| crystal | space group | functional | volume [A^3/atom] | measured |
|---|---|---|---|---|
| PtCu5Au6 | Immm | DFT (r2SCAN) | 14.9 | - |
| Hf4C2As | Cmcm | DFT (r2SCAN) | 15.5 | - |
| C4H12AlN | P21/c | r2SCAN+rVV10 | 8.8 | volume = 9.71 Å³/atom (293 K, diffraction) |
| Ti4BBi2 | I4/mcm | DFT (r2SCAN) | 18.5 | - |
| AlIr2La2 | Immm | DFT (r2SCAN) | 22.4 | - |
| Na3Sb3O14As2 | P21/c | DFT (r2SCAN) | 12.8 | - |
| CrInF4 | C2/c | r2SCAN+U | 14.3 | - |
| RhSc2Y | Cmcm | DFT (r2SCAN) | 23.2 | - |
| InScCs2Te4 | Fddd | r2SCAN+rVV10 | 43.3 | - |
| MnKSbSe3 | P21/m | r2SCAN+rVV10 | 29.6 | - |
| Sn2Ru2La2C | C2/m | DFT (r2SCAN) | 22.2 | - |
| C10H24BrN2NaO5 | C2 | r2SCAN+rVV10 | 8.4 | volume = 8.89 Å³/atom (293 K, diffraction) |
| Y3AsP2 | P-3m1 | DFT (r2SCAN) | 23.5 | - |
| ZnLa6Se5 | C2/m | r2SCAN+rVV10 | 28.6 | - |
| URb2I4F2 | C2/m | r2SCAN+U | 39.5 | - |
| SnPt4La6 | Cmcm | DFT (r2SCAN) | 30.0 | - |